Ca2Co2SiN (Immm), -0.5% biaxial strain in the (010) plane | DFT (PBEsol) | calculated VBM–CBM gap: 0.0 eV
V₄CrMn (P4/mmm) | PET-OMat-S (machine-learned potential) | V/N: 13 Å³/atom
Rh2ZnPdBi8 (Cmmm) | PET-OMAD-S (machine-learned potential) | energy difference ΔE with respect to the I4/mmm ordered configuration: 2.528 meV per atom
PbSnZnS3 (I4mm) | HSEsol+SOC | calculated VBM–CBM gap: 0.2 eV
Ba₄Sr₃MgSn₄ (Pm) | evGW0@r2SCAN | calculated direct band gap: 0.343 eV
ZrMo₂SnSe₈ (P2/m), at 1 GPa | r2SCAN+rVV10 | electronic density of states near the Fermi level (within about 0.4 eV): 0.391 states/eV per atom
AsO₂ (C2/m) | rev-vdW-DF2 (remark: doubtful) | average electron effective mass: 0.90 m0
Mn₄Co₃Pd (P4/mmm) | DFT (PBEsol) | V/N: 12 Å³/atom
Cd₅Zn₂Se₂Te₅ (R3m), +1.6% uniaxial strain along [0001] | SevenNet-0 (machine-learned potential) | V/N: 33 Å³/atom
ZnSnS₃ (R-3) | DFT-LDA | directional harmonic mean hole mass ⟨1/m_h*⟩⁻¹: 0.524 m0
Co₂Ni₃Pd₃ (P2/m), +1% uniaxial strain along [010] | SevenNet-l3i5 (machine-learned potential) | strain energy: 0.609 meV per atom | σ (uniaxial, tension positive): 1.501 GPa
NbMo (Pm-3m), -3% uniaxial strain along [110], other dimensions held | DFT (PBEsol) | electronic density of states near the Fermi level (within about 0.2 eV): 0.555 states/eV per atom | mean Fermi velocity ⟨v_F⟩: 8.767 10⁵ m/s | strain energy: 17.89 meV per atom | σ (uniaxial, tension positive): -11.46 GPa
InGe2Te3 (Immm) | DFT (PBEsol) | electronic density of states near the Fermi level (within about 0.2 eV): 0.357 states/eV per atom | modulus of rigidity (Hill average): 27.69 GPa | aggregate Young's modulus Y (VRH): 70.30 GPa | polycrystalline Poisson's ratio ν (Hill average): 0.269 | v_L (polycrystal): 3.641 km/s | aggregate shear-wave velocity V_S: 2.046 km/s
NbAu (P4/mmm), +2% biaxial strain in the (001) plane | HISS | electronic density of states near the Fermi level (within about 0.2 eV): 0.514 states/eV per atom | mean Fermi velocity ⟨v_F⟩: 7.150 10⁵ m/s | strain energy: 13.80 meV per atom | ⟨σ_∥⟩ (tension positive): 6.014 GPa
C₇H₅N₃S₆ (P-1) | r2SCAN+D3(BJ) | V/N: 14 Å³/atom
BAl₂N₂As (P3m1) | hybrid DFT (HSE06) | V/N: 12 Å³/atom
SrTlO₃ (Pm-3m) | DFT (r2SCAN) | V/N: 15 Å³/atom
Pb7Se6Te (R3m) | vdW-DF | directional harmonic mean hole mass ⟨1/m_h*⟩⁻¹: 0.726 m0
BaP2O4H4 (Ccce), +1% uniaxial strain along [001] | r2SCAN+D3(BJ) | directional harmonic mean hole mass ⟨1/m_h*⟩⁻¹: 1.510 m0
CuCdHgGaTe₄ (I-4) | B1WC | calculated direct band gap: 0.823 eV
CuMoO4 (C2/c) | DFT-LDA | magnetic moment per atom: 0.0 μ_B/atom
Ga7AlSe5S3 (P3m1), at 2 GPa | DFT (r2SCAN) | calculated VBM–CBM gap: 1.4 eV
HfTaCr2C4 (R-3m) | HLE17 | magnetic moment per atom: 0.6 μ_B/atom
L12 FePd3 (Pm-3m), -2.4% uniaxial strain along [110] | hybrid DFT (HSE06) | V/N: 14 Å³/atom
AgTlVF₆ (F-43m) | DFT (PBEsol) | magnetic moment per atom: 0.1 μ_B/atom
pyrite-type PdSe₂ | r2SCAN+D3(BJ) | calculated VBM–CBM gap: 0.0 eV; vs measured: PdSe2 (layered pentagonal, Pbca): band gap 0.5 eV (optical transmission and reflection)
SnBr₂ (Pnma) | evGW@r2SCAN | calculated VBM–CBM gap: 3.8 eV; vs measured: band gap 3.4 eV (powder, 300 K, diffuse reflectance)
Al₂PAs (Pmn2₁), -1.2% uniaxial strain along [010] | evGW0@r2SCAN | calculated direct band gap: 2.472 eV
WMo₂Si₂C₅ (P3m1) | DFT (r2SCAN) | unit-cell parameter a: 3.114 Å | c lattice constant: 14.05 Å | mass density: 6.921 g/cm^3 | average nearest-neighbor distance ⟨d_NN⟩: 1.934 Å
C₂H₈FN₄O₄P (Cc), -1% uniaxial strain along [001] | SevenNet-0+D3(BJ) (machine-learned potential) | V/N: 9 Å³/atom; vs measured: unstrained C2H8FN4O4P (Cc): volume 9.40 Å³/atom (120 K, diffraction)
Ce₂PdPt₅Al₄ (Cmmm), on the lattice of Ca2PdPt5Al4 | HSEsol | spin polarization ratio near the Fermi energy: 4.16 % | max. atomic spin moment m_s: 0.993 μ_B
Ca2ReO4 (I4/mmm), on the lattice of Ca2MnO4 | TASK | electronic density of states near the Fermi level (within about 0.2 eV): 0.207 states/eV per atom